Simulation summary

Within r2SCAN+D3(BJ), hafnia (P4<sub>2</sub>/nmc) is found to have a V/N of 11.0 Å^3/atom. Experimentally, HfO2 (P21/c) has a volume of 11.53 Å³/atom (diffraction).
Sn<sub>5</sub>S<sub>2</sub>Se<sub>3</sub> (R-3m) (-1% uniaxial strain along [100]) was studied in PBE, where its theoretical electronic band gap equals 0.00 eV.
defect chalcopyrite cadmium gallium telluride (I-4) (+2% biaxial strain in the (100) plane, other dimensions held) was studied in HSE06@PBE, where its theoretical lowest direct band-gap energy E<sub>dir</sub> equals 1.719 eV.
MoFeGa2Ge2 (P-4m2) (+1.6% uniaxial strain along [100], other dimensions held) was studied in PET-OMat-S (machine-learned potential), where its strain energy equals 1.661 meV atom⁻¹ and its σ<sub>uniaxial</sub> (tensile > 0) equals 2.014 GPa.
Within PBE+U, K<sub>2</sub>Co<sub>2</sub>Zn<sub>4</sub>O<sub>7</sub> (Pnnm) is found to have a V/N of 13.7 Å^3/atom.
Within r2SCAN, RuIrO<sub>4</sub> (P2<sub>1</sub>/c) (-3% biaxial strain in the (001) plane) is found to have a first-shell O bond distance (max.) of 1.999 Å and a perpendicular strain ε<sub>⊥</sub> along the (001) normal of 2.881 %.
Within PBE, a sheet of AgC12 is found to have a density of electronic states g(E) within roughly 0.2 eV on either side of the Fermi level of 0.078 states/eV per atom.
Within PBE, HgGaO<sub>2</sub> (Cmmm) is found to have a formation energy per atom of -1.13 eV/atom.
Within PBE, T′-Pr2CuO4 (I4/mmm) (+0.5% biaxial strain in the (001) plane) is found to have a perpendicular strain ε<sub>⊥</sub> along the (001) normal of -0.278 %.
Within rev-vdW-DF2, GeTiO3 (R-3) (-3% biaxial strain in the (0001) plane, other dimensions held) is found to have a nearest-neighbor distance averaged over all atoms of 1.902 Å, a shortest O–neighbor distance in the first coordination shell of 1.892 Å and a first-shell O bond distance (max.) of 2.004 Å.
Within PBEsol, hexagonal rhenium diboride (-1% uniaxial strain along [1-100]) is found to have a lowest zone-center optical phonon frequency (negative if imaginary) of 152.2 cm^-1.
Within MACE-MPA-0 (machine-learned potential), CrCuSeTe (P3m1) is found to have a V/N of 19.9 Å^3/atom.
Within PBE, Zr<sub>3</sub>Si<sub>5</sub>Ge<sub>8</sub> (Pmm2) is found to have a V/N of 23.9 Å^3/atom.
Within SevenNet-l3i5 (machine-learned potential), Hf2V2GeSi (P4mm) is found to have a lowest zone-center optical phonon frequency (negative if imaginary) of 85.72 cm^-1.
TlVCSn (P3m1) was studied in revTPSS, where its density of electronic states g(E) within roughly 0.2 eV on either side of the Fermi level equals 0.606 states/eV per atom and its average v<sub>F</sub> equals 2.516 10⁵ m/s.
ZnSiN2 (P3m1) (at 3 GPa) was studied in PBE+D3(BJ), where its V/N equals 10.4 Å^3/atom.